1. Ga4PdSc5(110) surface [P4/mmm, #123], 7.0 Å slab: GGA-PBEsol work function 4.0 eV
2. Al2GaSe3 [C2/m, #12]: rev-vdW-DF2 volume 25 Å³/atom
3. Na4BaAs2 [R-3m], (11-20) surface, 12.5 Å film: HSEsol calculated smallest direct gap 0.894 eV
4. NbNiSi2 [P4/nmm], (100) surface, 8.9 Å film: GGA-PBEsol work function 4.6 eV
5. olivine CoPO4: mBEEF (remark: not the ground state) largest spin moment on one atom 3.056 μB [observed: ordered moment = 3.1 μB (for Co, neutron powder diffraction)]
6. ZrIBr2 [Amm2, #38], Br-site S (site 1 of 3), 1 out of 16: HSE06+D3(BJ) (remark: doubtful: it includes the strain energy of another functional's geometry) substitution energy 0.2 eV
7. InAg2Au [I4/mmm, #139], Ag-site Pb, 1 out of 18: GGA-PBEsol substitution energy 0.8 eV
8. MgCa2O3(11-20) surface [P-3m1, #164], 9.7 Å slab: rigid-ion Morse (force field) surface energy 1.4 J/m2
9. Mo4W2C5Si [P3m1, #156], neutral W-on-Mo antisite (site 4 of 4), 48-atom supercell: GGA-PBEsol density of states within about 0.4 eV of the Fermi level 0.346 states/eV per atom
10. ordered Sn0.4Ge0.6 [C2/m, #12], Ge-site In (site 2 of 3), 1 out of 18: HISS density of states within about 0.4 eV of the Fermi level 0.126 states/eV per atom
11. VTa8 [I4/mmm, #139]: HSE (remark: doubtful: it includes the strain energy of another functional's geometry) formation energy 0.0 eV/atom
12. BaCdBiF [P4/nmm]: r2SCAN+D3(BJ) electron effective mass 0.18 m_e
13. Ag5MgSr(100) surface [I-4m2, #119], 3.6 Å slab: r2SCAN+SOC (remark: doubtful: it includes the strain energy of another functional's geometry) surface energy 0.9 J/m2
14. Li2NaKS2 [P4mm, #99], neutral S vacancy (site 2 of 2), 24-site supercell, all Δμ = 0 relative to the elemental phases: MACE-MPA-0 (machine-learned potential) formation energy 4.4 eV
15. NiCo2Fe5 [I4/mmm, #139], neutral Fe vacancy (next to 8 Fe), 32-atom supercell: optPBE-vdW density of states within about 0.4 eV of the Fermi level 0.925 states/eV per atom, spin polarisation near the Fermi level -63.22 %, net spin moment of the cell 67.27 μB, largest spin moment on one atom 2.759 μB
16. Bi2ZnO6 [P-31m, #162]: LDA calculated gap between filled and empty levels 0.000 eV
17. Zn2Ag5Mg5 [C2/m, #12], Zn-site Sn, 1 out of 6: SOGGA11 density of states within about 0.4 eV of the Fermi level 0.320 states/eV per atom
18. FeCo3 [I4/mmm], neutral O interstitial, 32-atom cell: HSE (remark: doubtful) net spin moment of the cell 69.35 μB
19. Sn2PbTe3(100) surface [Immm, #71], 11.2 Å slab: r²SCAN surface energy 0.3 J/m2
20. HfS2, sheet: vdW-DF2 electron affinity 5.3 eV
21. AlMoB4 [Immm, #71]: r²SCAN density of states within about 0.4 eV of the Fermi level 0.263 states/eV per atom
22. Mg3CaBa2 [P4/mmm, #123], Ca-site Zr, 25% Zr doping: r2SCAN+rVV10 density of states within about 0.4 eV of the Fermi level 0.923 states/eV per atom
23. SnIr [P-3m1, #164], Sn-site Ti, 1 out of 18: r2SCAN+rVV10 substitution energy -0.2 eV
24. Ni2Pt [Cmcm, #63]: LDA magnetic moment 0.5 μB/atom